Simulation summary

[DFT-LDA] ZnSiN2 in P3m1: volume = 10.2 Å³ per atom
[rev-vdW-DF2] Si7C6Ge in R3m: formation energy = -0.11 eV per atom
[GGA-PBEsol] Ba2O6PbZr in P4/mmm, uniaxial [110] strain of -1%: calculated band gap = 0.52 eV
[r2SCAN+rVV10] SnPbO2 in Cm (remark: doubtful: it includes the strain energy of another functional's geometry): formation energy = -1.24 eV per atom
[GGA-PBEsol] ferroelectric LiTaO3 in R3c, +1.2% biaxial strain in the (11-20) plane: volume = 10.7 Å³ per atom; vs experiment: unstrained LiTaO3 (R3c): volume = 10.57 Å³/atom (293 K, diffraction)
[r²SCAN] MgO4Zn3 in Amm2: hole mass (harmonic mean over directions) = 0.739 m_e
[GGA-PBE] WTi2SnS8 in C2/m, -2% uniaxial strain along [001]: density of states within about 0.4 eV of the Fermi level = 0.383 states/eV per atom, energy relative to the unstrained cell = 2.097 meV/atom, uniaxial stress, positive in tension = -1.429 GPa
[GGA-PBE] AuRb in Pm-3m: volume = 37.0 Å³ per atom; vs experiment: volume = 34.64 Å³/atom (diffraction)
[GGA-PBEsol] Pb2GeSi5 in Cm, -2% uniaxial strain along [010]: calculated band gap = 0.00 eV
[r2SCAN+rVV10] CsCl-type BrCs: volume = 38.9 Å³ per atom
[GGA-PBEsol] La2CH2 in I-4m2: volume = 25.2 Å³ per atom
[GFN1-xTB (tight binding)] AlB5N6 in Amm2, P = 6 GPa: calculated band gap = 0.49 eV